Calculated properties

Formula & Space group & Theory & V/N [Å³ per atom] & lab value \\
\hline
orthorhombic Zn$_2$Rh & Fddd & DFT (r2SCAN) & 13.6 & - \\
orthorhombic CrPdO$_4$ & Cmcm & DFT (r2SCAN) & 12.9 & - \\
tetragonal Rb$_4$IO$_5$ & I4 & DFT (r2SCAN) & 20.4 & - \\
monoclinic H$_3$O$_5$Cl & P2$_1$/c & r²SCAN+rVV10 & 9.8 & - \\
tetragonal ordered InSb$_{0.5}$As$_{0.5}$ & I-42d & r²SCAN+rVV10 & 31.2 & - \\
monoclinic Ta$_2$ZrSe$_6$ & C2/m & r²SCAN+rVV10 & 23.1 & - \\
La2MnPd3As4 & P-4m2 & DFT (r2SCAN) & 19.9 & - \\
tetragonal Cu$_4$Ni$_2$Sr & I4/mmm & DFT (r2SCAN) & 14.0 & - \\
orthorhombic Al$_2$TaTi$_5$ & Pbam & DFT (r2SCAN) & 16.6 & - \\
monoclinic NpCu$_2$Br$_6$ & P2$_1$/c & r²SCAN+rVV10 & 28.9 & - \\
orthorhombic Al$_2$RaS$_4$ & Cccm & r²SCAN+rVV10 & 26.5 & - \\
Ca2Ni3PtSn4 & P-4m2 & DFT (r2SCAN) & 20.3 & - \\
monoclinic PaMn$_2$Tl$_3$S$_6$ & C2/m & DFT (r2SCAN) & 23.8 & - \\
Li3EuMnN3 & R-3 & DFT (r2SCAN) & 11.2 & - \\
tetragonal Ni$_9$Ta$_2$Mg & P4/mmm & DFT (r2SCAN) & 11.9 & - \\
monoclinic Au$_2$HgCl$_8$ & C2/c & r²SCAN+rVV10 & 26.4 & - \\
tetragonal AlMoP & I4mm & DFT (r2SCAN) & 13.8 & - \\
monoclinic C$_{10}$H$_8$Cl$_2$N$_2$S$_2$Sn & C2/c & r²SCAN+rVV10 & 12.9 & - \\
monoclinic Cr$_3$Fe$_2$MgO$_8$ & Cm & r²SCAN+U & 10.6 & - \\
K2ScGaBr6 & R-3 & r²SCAN+rVV10 & 32.6 & - \\
YbMnO3 & P63cm & r²SCAN+U & 12.0 & volume 12.03 Å³/atom (293 K, diffraction) \\
monoclinic Tl$_4$OBrCl & P2$_1$/m & r²SCAN+rVV10 & 29.3 & - \\
hexagonal Hf$_4$InC$_2$Bi & P-6m2 & DFT (r2SCAN) & 17.8 & - \\
triclinic C$_{15}$H$_9$BrN$_2$O$_3$S & P-1 & r²SCAN+rVV10 & 11.0 & - \\